| Crystal | Symmetry | System | Theory | Remark | Result | observed |
|---|---|---|---|---|---|---|
| InScCs2Br6 | Fm-3m, #225 | - | an optimally tuned hybrid (PBE-based, with a spin-orbit correction) | - | theoretical optimally tuned hybrid-functional separation between the lowest direct gap and the fundamental gap 0.00 eV | - |
| Sb2Te | Cmcm, #63 | - | r2SCAN+D4 | - | ΔHf 0.03 eV per atom | - |
| RhO(OH) (rhodium oxyhydroxide) | Pmn21, #31 | - | r²SCAN | - | theoretical Eg^dir 1.66 eV | - |
| CoV2S4 | C2/m | no spin | r²SCAN | - | volume 14.3 Å³ per atom | - |
| PrMg2PdSn | I4/mmm | - | GGA-PBEsol | - | logarithmically averaged phonon energy ħω_log 12.3 meV; λ⟨ω²⟩ 67 meV² | - |
| LiFePdF6 | R3 | - | r2SCAN+U | - | theoretical electronic band gap 2.31 eV | - |
| Cd3Tl2Se4 | P-4m2, #115 | - | a Pourbaix diagram (r2SCAN+rVV10, with tabulated energies of ions and oxides) | - | maximum fraction of atoms other than O and H dissolved or released as gas at pH 7 between −0.7 and 0.7 V 100 %; Pilling–Bedworth ratio for the O-containing solids formed at the material's least stable point from −0.7 to 0.7 V at pH 7 0.0; highest energy above the Pourbaix hull at pH 7 for potentials from −0.7 to 0.7 V 0.47 eV per atom | - |
| KTl | R-3 | no spin | r²SCAN | - | ΔHf -0.10 eV per atom | KTl (Cmce): formation enthalpy = -13.5 kcal/mol (298 K) |
| InZrCo2 | Fm-3m, #225 | - | GGA-PBE | - | D_calc 8.70 g/cm³; ΔE vs. competing phases 8 meV/atom; E_coh 4.90 eV per atom; density of states at the Fermi energy 0.40 per eV per atom | - |
| chalcopyrite LGSe | - | - | HSE | - | theoretical electronic band gap 3.16 eV | band gap = 3.4 eV (powder, optical band gap) |
| KSiB6P | R3m | - | r2SCAN+rVV10 | - | volume 12.8 Å³ per atom | - |
| Mo3TlTe3 | P63/m, #176 | - | r²SCAN | - | D_calc 7.76 g/cm³; ΔE vs. competing phases -93 meV/atom; E_coh 4.04 eV per atom | - |
| YbBa2Cl6 | P-3m1, #164 | - | HSE | - | theoretical Eg^dir 3.52 eV | - |
| MgNaSb | P4/nmm, #129 | - | HSEsol | - | ΔHf -0.62 eV per atom | - |
| FeRb2Cl4 | I4/mmm, #139 | - | r2SCAN+U+rVV10 fit to orders, Monte Carlo | - | Néel temperature TN from a fit to the energies of magnetic orderings 66 K | - |
| TiGdO3Cl | C2/m, #12 | - | r²SCAN | - | D_calc 5.23 g/cm³; ΔE vs. competing phases -16 meV/atom; E_coh 6.46 eV per atom | - |
| Na2FeBO4 | Pc | - | r2SCAN+U | - | ΔHf -2.08 eV per atom | - |
| FeBa2P2F | P-4m2, #115 | - | r2SCAN linear response, mean field | - | mean-field T_N from linear-response exchange constants 1416 K | - |
| PbNaAs | P63mc, #186 | - | r²SCAN | - | magnetic moment 0.00 μB per atom | - |
| Sc2O3 (scandia) | Fddd, #70 | NM calculation | r2SCAN+U | - | D_calc 3.61 g/cm³ | Sc2O3 (D5_3, Ia-3): density = 3.89 g/cm³ |
| GaTaO4 | Cmmm | element: Ta | r2SCAN, harmonic | - | RMS displacement of Ta along one axis at 298 K (r2SCAN) 0.068 Å | - |
| AlInBeS4 | I-4, #82 | - | HSE | - | theoretical electronic band gap 3.66 eV | - |
| RbVN2 | P4/nmm | - | r2SCAN+rVV10 | - | rigidity modulus 37 GPa; Young's modulus (Y) 95 GPa | - |
| Pt2YLu2 | P42/mnm, #136 | - | r²SCAN | - | ΔHf -1.15 eV per atom | - |
| Cs2HgTe | Fm-3m | - | GGA-PBE | - | magnetic moment 0.00 μB per atom | - |
| MnPbF6 | R-3m, #166 | - | r²SCAN | - | maximum magnetic moment on an individual atom 2.43 μB; magnetization 0.00 T; min(E_non-FM) − EFM -2 meV per magnetic atom | - |
| Be2SiC2 | P42/nmc, #137 | - | r²SCAN | - | theoretical Eg^dir 1.40 eV | - |
| Cu2AlBS4 | Pmn21 | - | DD-r2SCANH with spin-orbit coupling | - | difference between the lowest direct and fundamental band gaps (E_dir − Eg) in DD-r2SCANH 0.11 eV | - |
| As5S6Cl7 | P1 | - | r2SCAN+D4 | - | volume 28.2 Å³ per atom | - |
| GaSr3N3 | P63/m, #176 | - | HSE | - | theoretical Eg^dir 1.55 eV; D_calc 4.65 g/cm³; ΔE vs. competing phases -21 meV/atom | density = 4.616 g/cm³ (hexagonal, 235 K, X-ray density) |
| Lu4PtGa12 | Im-3m | - | r²SCAN | - | ΔHf -0.60 eV per atom | - |
| FeTbSi2 | Cmcm, #63 | - | GGA-PBE | 4f moments left out | magnetic moment 0.00 μB per atom | - |